DFT results

Co2HfSnO6 (R3) / r2SCAN+U+rVV10 / largest atom-resolved magnetic moment 2.61 μ_B / saturation magnetization 0.00 T / E(lowest non-FM order) − E(FM) -3 meV per magnetic atom
chalcopyrite CuAlS2 (I-42d) / DFT-HSE06 / theoretical bandgap 3.14 eV [measured: band gap 3.49 eV (300 K, optical)]
TiO2(N2O4) (P-1) / r2SCAN+U+rVV10 / formation energy -1.24 eV/atom
Ag1 Sb1 Sr1 (P63/mmc) / r2SCAN+rVV10 / formation energy -0.87 eV/atom